Task: estimate the PBE result for Mg₃SeTe₂ in P6₃mc.
Answer: total (electronic + ionic) dielectric constant 8.0

Task: estimate the Stillinger-Weber (force field) result for Hg3S2Te in I-4m2.
Answer: lowest optical phonon frequency at Γ (imaginary shown as negative) 51.97 cm^-1

Task: estimate the PBE result for SrCo9P5 in P63/mmc.
Answer: magnetic moment 0.00 μ_B/atom

Task: estimate the PBEsol result for Mn₆Fe₃GeSi₂ in P3̄m1.
Answer: formation enthalpy -0.25 eV per atom

Q: What does HSE06+D3(BJ) give for ordered GaP₀.₆As₀.₄ in R3m?
A: The theoretical E_g is 1.71 eV.
In experiments on GaP0.6As0.4 (alloy, F-43m), the band gap is 2.1 eV (300 K).

Task: estimate the PBEsol result for ordered Mg₀.₅Cd₀.₂₅Zn₀.₂₅O in Pm (+2% biaxial strain in the (001) plane, other dimensions held).
Answer: elastic strain energy 7.516 meV atom⁻¹ and average in-plane stress (σ_xx + σ_yy)/2 (tensile > 0) 4.785 GPa

Task: estimate the PET-OMat-S (machine-learned potential) result for PtCo₂RuSi₈ in R3m.
Answer: volume per atom 14.3 A^3/atom

Task: estimate the PBEsol result for Tl in Fm3̄m (+3% shear strain between [001] and [110]).
Answer: N(E) within ~0.2 eV of E_F 0.526 states/eV per atom, mean carrier speed at the Fermi energy 11.77 10⁵ m/s, elastic strain energy 0.960 meV atom⁻¹ and shear stress τ 0.190 GPa

Q: What does PBEsol give for InCuAu₂ in Pmm2 (on the lattice of Au2AgIn)?
A: The N(E) within ~0.2 eV of E_F is 0.294 states/eV per atom and the mean carrier speed at the Fermi energy is 10.36 10⁵ m/s.

Task: estimate the PBEsol result for CdZn3Se2Te2 in Pm.
Answer: formation enthalpy -0.49 eV per atom

Task: estimate the HSE06@PBE result for ordered W₀.₅Mo₀.₅Se₁.₂₅Te₀.₇₅ in P3m1 (+3.6% shear strain between [11-20] and [1-100]).
Answer: theoretical E_g 0.72 eV

Q: What does LAK give for Fe2Co3Ag3 in P4mm?
A: The magnetic moment is 1.43 μ_B/atom.

Task: estimate the PBE+D3(BJ) result for ZnO in P63/mmc.
Answer: volume per atom 14.2 A^3/atom
Experimentally, ZnO (P63mc) has a volume of 11.90 Å³/atom (298 K, diffraction).

Task: estimate the PBEsol result for ordered InTe₀.₅Se₀.₂₅S₀.₂₅ in I4̄m2 (+3% biaxial strain in the (001) plane) (remark: doubtful).
Answer: elastic strain energy 13.24 meV atom⁻¹

Task: estimate the r2SCAN result for BaPbO2 in P4/mmm.
Answer: lowest optical phonon frequency at Γ (imaginary shown as negative) -268.0 cm^-1

Task: estimate the SCAN result for TiAl₂SrO₆ in P4/mmm.
Answer: theoretical E_g 0.56 eV

Task: estimate the r2SCAN+rVV10 result for Cd2SeTe in R3m (-2% biaxial strain in the (0001) plane).
Answer: volume per atom 30.7 A^3/atom

Q: What does PBEsol give for WTa₂ in Fmmm (+0.75% uniaxial strain along [100])?
A: The lattice parameter a is 3.245 angstrom, the unit cell dimension b is 4.602 angstrom, the c-axis lattice parameter is 13.59 angstrom, the crystal density is 17.86 g/cm3, the average distance from each atom to its closest neighbor is 2.753 angstrom and the shortest W–neighbor distance in the first coordination shell is 2.753 angstrom.

Q: What does PBE+D3(BJ) give for W3MoS2Se6 in P3m1 (+2.4% uniaxial strain along [11-20])?
A: The volume per atom is 19.4 A^3/atom.

Task: estimate the MACE-MPA-0 (machine-learned potential) result for ordered PbS₀.₇₅Se₀.₂₅ in R3̄m (-4.5% biaxial strain in the (0001) plane, other dimensions held).
Answer: elastic strain energy 41.73 meV atom⁻¹ and average in-plane stress (σ_xx + σ_yy)/2 (tensile > 0) -5.837 GPa

Q: What does PBEsol give for YLiCs₂Cl₆ in Fm3̄m (at 4 GPa)?
A: The lattice parameter a is 9.949 angstrom, the crystal density is 3.874 g/cm3, the average distance from each atom to its closest neighbor is 2.652 angstrom and the avg. NN distance at the Y site (6 neighbors) is 2.556 angstrom.
Experimentally, YLiCs2Cl6 (Fm-3m) at ambient pressure has a density of 3.31 g/cm³. Experimentally, YLiCs2Cl6 (elpasolite (cubic K2NaAlF6 type), Fm-3m) at ambient pressure has a = 10.479 Å (powder X-ray diffraction).

Q: What does GFN1-xTB (tight binding) give for WMoSe4 in P-3m1 (+1.5% biaxial strain in the (0001) plane) (remark: doubtful: it relaxed to a cell whose proportions differ from the given one's by over 8%)?
A: The theoretical smallest direct gap is 1.093 eV.
As measured, unstrained WMoSe4 (alloy, P63/mmc) has a smallest direct gap of 1.56 eV (optical absorption at room temperature).

Q: What does PBE give for Ni₇IrGe₂Si₆ in Pm (+2% biaxial strain in the (001) plane)?
A: The volume per atom is 13.2 A^3/atom.

Task: estimate the r2SCAN result for ZrHf₂SiO₈ in Cmm2.
Answer: theoretical smallest direct gap 3.139 eV

Task: estimate the PBEsol result for Rb2CaHfSe4 in C2/m (+3.6% uniaxial strain along [100]).
Answer: elastic strain energy 6.340 meV atom⁻¹ and longitudinal stress in uniaxial tension (+) or compression (−) 2.026 GPa

Task: estimate the PET-OMat-S (machine-learned potential) result for Hf2Zr2CN3 in R3m.
Answer: formation enthalpy -1.63 eV per atom

Task: estimate the LDA result for AlLi₅N₂Te in P4/mmm.
Answer: theoretical E_g 0.50 eV

Task: estimate the PBEsol result for ordered RbO₃I₀.₅Br₀.₅ in R3m (+1% biaxial strain in the (10-10) plane).
Answer: elastic strain energy 0.469 meV atom⁻¹ and average in-plane stress (σ_xx + σ_yy)/2 (tensile > 0) 0.395 GPa

Q: What does PBEsol give for NiAs-type NiTe (-2% uniaxial strain along [0001])?
A: The lattice parameter a is 3.996 angstrom, the c-axis lattice parameter is 5.077 angstrom, the crystal density is 8.814 g/cm3, the average distance from each atom to its closest neighbor is 2.586 angstrom, the shortest Te–neighbor distance in the first coordination shell is 2.633 angstrom and the largest Te–ligand distance in the first coordination shell is 2.633 angstrom.
When unstrained NiTe (NiAs type, P63/mmc) is measured, the density is 8.37 g/cm³ (powder, X-ray density). When unstrained NiTe (P63/mmc) is measured, a = 3.96, c = 5.35 Å (293 K).

Task: estimate the PBEsol result for ferroelectric NbLiO₃ in R3c.
Answer: theoretical E_g 3.49 eV
In the lab, it shows an optical gap of 3.8 eV (single crystal, approximate, absorption edge at 330 nm).

Q: What does r2SCAN give for Lu₂Sc₆CN in Fm3̄m?
A: The volume per atom is 20.2 A^3/atom.

Task: estimate the r2SCAN+D3(BJ) result for H2O in P42nm.
Answer: volume per atom 5.9 A^3/atom
Measurements on H2O (R-3) find a volume of 8.45 Å³/atom (diffraction).